Ti (P6/mmm)
functional: GGA-PBEsol
theoretical density: 4.851 g/cm³
mean nearest-neighbour (NN) spacing: 2.666 Å
cell length a: 4.508 Å
average first-shell bond length around the Ti site: 2.868 Å
lab value: a = 4.627, c = 2.83 Å (polycrystal, X-ray diffraction); Ti (P63/mmc): density 4.5 g/cm³ (wire)

PbGe2C (P3m1)
functional: rev-vdW-DF2
theoretical density: 7.518 g/cm³
mean nearest-neighbour (NN) spacing: 2.215 Å
cell length a: 3.243 Å
unit cell dimension c: 8.841 Å
average first-shell bond length around the Pb site: 2.896 Å

B2 AlNi, -1.6% uniaxial strain along [001]
functional: GGA-PBE
theoretical density: 5.894 g/cm³
mean nearest-neighbour (NN) spacing: 2.503 Å
smallest first-neighbour distance of nickel: 2.503 Å
maximum distance from Ni to its first-shell neighbors: 2.503 Å
average transverse strain: 0.669 %
lab value: unstrained AlNi (Pm-3m): density 5.86 g/cm³

Zn2GaInNi4 (Pmmm)
functional: GGA-PBEsol
theoretical density: 9.142 g/cm³
mean nearest-neighbour (NN) spacing: 2.494 Å
cell length a: 2.905 Å
lattice constant b: 5.533 Å
unit cell dimension c: 6.216 Å
mean bond length between the Zn site and its 8 nearest neighbours: 2.521 Å

HfSiC2 (P63mc)
functional: r²SCAN
theoretical density: 7.323 g/cm³
mean nearest-neighbour (NN) spacing: 1.966 Å
cell length a: 3.297 Å
mean bond length between the Hf site and its 4 nearest neighbours: 2.125 Å

AlSc2As3 (P-6m2)
functional: GGA-PBEsol
theoretical density: 4.794 g/cm³
mean nearest-neighbour (NN) spacing: 2.693 Å
cell length a: 3.782 Å
unit cell dimension c: 9.555 Å
mean bond length between the As site and its 6 nearest neighbours: 2.703 Å

LaCuTe2 (R-3m)
functional: r²SCAN
theoretical density: 6.498 g/cm³
mean nearest-neighbour (NN) spacing: 3.030 Å
cell length a: 4.471 Å
unit cell dimension c: 20.27 Å
mean bond length between the La site and its 6 nearest neighbours: 3.210 Å

tetragonal ZrO2
functional: GGA-PBE
theoretical density: 5.905 g/cm³
mean nearest-neighbour (NN) spacing: 2.080 Å
cell length a: 3.623 Å
mean bond length between the Zr site and its 4 nearest neighbours: 2.080 Å
lab value: density 6.1 g/cm³ (tetragonal), a = 5.11 Å (tetragonal, face-centred fluorite-type cell)

Nb2Ti4HfN7 (R3m)
functional: GGA-PBE
theoretical density: 7.556 g/cm³
mean nearest-neighbour (NN) spacing: 2.156 Å
cell length a: 3.070 Å
unit cell dimension c: 52.82 Å
mean bond length between the Nb site and its 6 nearest neighbours: 2.211 Å

Mn3MgNa2O8 (R-3m)
functional: GGA-PBE
theoretical density: 3.841 g/cm³
mean nearest-neighbour (NN) spacing: 1.975 Å
cell length a: 5.945 Å
unit cell dimension c: 15.39 Å
mean bond length between the Na site and its 3 nearest neighbours: 2.144 Å

Ru3MoTi2 (P4/mmm)
functional: GGA-PBEsol
theoretical density: 9.647 g/cm³
mean nearest-neighbour (NN) spacing: 2.616 Å
cell length a: 2.992 Å
unit cell dimension c: 9.518 Å
mean bond length between the Mo site and its 14 nearest neighbours: 2.874 Å

In2Ga3AlSb6 (Cm)
functional: GGA-PBEsol
theoretical density: 5.402 g/cm³
mean nearest-neighbour (NN) spacing: 2.679 Å
cell length a: 16.41 Å
lattice constant b: 4.410 Å
unit cell dimension c: 10.57 Å
lattice angle β of the conventional cell: 105.9 deg

InGaBN3 (P3m1)
functional: GGA-PBE
theoretical density: 5.885 g/cm³
mean nearest-neighbour (NN) spacing: 1.796 Å
cell length a: 3.141 Å
unit cell dimension c: 15.68 Å
mean bond length between the In site and its 4 nearest neighbours: 2.099 Å

Bi4Mn2CdCa (Pmm2)
functional: GGA-PBEsol
theoretical density: 8.958 g/cm³
mean nearest-neighbour (NN) spacing: 2.971 Å
cell length a: 4.364 Å
lattice constant b: 4.387 Å
unit cell dimension c: 10.63 Å

La2PbTiO6 (I4/m)
functional: GGA-PBE
theoretical density: 6.996 g/cm³
mean nearest-neighbour (NN) spacing: 2.103 Å
cell length a: 5.955 Å
unit cell dimension c: 8.420 Å
mean bond length between the Ti site and its 6 nearest neighbours: 1.971 Å

cubic spinel SnCd2O4
functional: GGA-PBE
theoretical density: 6.746 g/cm³
mean nearest-neighbour (NN) spacing: 2.094 Å
cell length a: 9.293 Å
minimum nearest-neighbour distance for Sn: 2.000 Å
lab value: a = 9.206 Å (cubic spinel)